compound, space group, method, remark, result, experiment
triclinic PdAgF6, P-1, r2SCAN meta-GGA, -, maximum on-site magnetic moment 0.55 μ_B; spontaneous magnetization 0.11 T, -
CsMnVO4, R-3m, PBE+U, -, maximum on-site magnetic moment 3.98 μ_B; spontaneous magnetization 0.00 T; FM stabilisation energy against the most favourable competing order -16 meV per magnetic atom, -
orthorhombic Mn2Tl2Cs5F11, Amm2, r2SCAN+U, -, maximum on-site magnetic moment 4.23 μ_B; spontaneous magnetization 0.00 T; FM stabilisation energy against the most favourable competing order -15.9 meV per magnetic atom, -
Sc2MnFe3, P63/mmc, r2SCAN meta-GGA, -, maximum on-site magnetic moment 3.16 μ_B; spontaneous magnetization 0.00 T; magnitude of the spin polarization at the Fermi level 0.0 %; FM stabilisation energy against the most favourable competing order -32 meV per magnetic atom, -
Cu2IO6, P2, r2SCAN+rVV10, the magnetic order is undecided, maximum on-site magnetic moment 0.96 μ_B; spontaneous magnetization 0.00 T; magnitude of the spin polarization at the Fermi level 99 %; FM stabilisation energy against the most favourable competing order -29 meV per magnetic atom, -
Heusler Co2NbAl, Fm-3m, DFT-LDA, -, maximum on-site magnetic moment 0.84 μ_B; spontaneous magnetization 0.41 T; magnitude of the spin polarization at the Fermi level 3 %; FM stabilisation energy against the most favourable competing order 27 meV per magnetic atom, "ordered moment 0.67 μB (for Co), saturation moment per atom 0.338 μB (at 4.2 or 5 K)"
NaLiCrO3, Cc, r2SCAN+U, the magnetic order is undecided, maximum on-site magnetic moment 1.59 μ_B; spontaneous magnetization 0.34 T; FM stabilisation energy against the most favourable competing order -0.2 meV per magnetic atom, -
rhombohedral VPbSrI6, R3, DFT (PBE), -, maximum on-site magnetic moment 2.63 μ_B; spontaneous magnetization 0.08 T; FM stabilisation energy against the most favourable competing order 0.0 meV per magnetic atom, -
FeOCl, Pmmn, r2SCAN+U+rVV10, -, maximum on-site magnetic moment 3.89 μ_B; spontaneous magnetization 0.00 T; FM stabilisation energy against the most favourable competing order -111.6 meV per magnetic atom, -
cubic VTiF6, Fm-3m, r2SCANh, -, maximum on-site magnetic moment 2.12 μ_B; spontaneous magnetization 0.00 T; FM stabilisation energy against the most favourable competing order -7 meV per magnetic atom, -
Th2USb2As3, P4/nmm, r2SCAN meta-GGA, -, maximum on-site magnetic moment 2.35 μ_B; magnitude of the spin polarization at the Fermi level 50 %, -
tetragonal Co2BaKO4, I-4, r2SCAN+U, -, maximum on-site magnetic moment 2.79 μ_B; spontaneous magnetization 0.10 T; FM stabilisation energy against the most favourable competing order -117 meV per magnetic atom, -
cubic Cr4AlLiO8, F-43m, r2SCAN+U, -, maximum on-site magnetic moment 2.38 μ_B; spontaneous magnetization 0.00 T; FM stabilisation energy against the most favourable competing order -50 meV per magnetic atom, -
tetragonal MnCuKTe2, P4/nmm, r2SCAN meta-GGA, -, maximum on-site magnetic moment 4.10 μ_B; spontaneous magnetization 0.00 T; magnitude of the spin polarization at the Fermi level 0.0 %; FM stabilisation energy against the most favourable competing order -192 meV per magnetic atom, -
CrNb2O6, P42/mnm, r2SCAN+U, -, maximum on-site magnetic moment 2.48 μ_B; spontaneous magnetization 0.00 T; FM stabilisation energy against the most favourable competing order -2.3 meV per magnetic atom, -
rhombohedral IrCa3O6, R-3c, r2SCAN meta-GGA, -, maximum on-site magnetic moment 1.13 μ_B; spontaneous magnetization 0.00 T; FM stabilisation energy against the most favourable competing order -51 meV per magnetic atom, -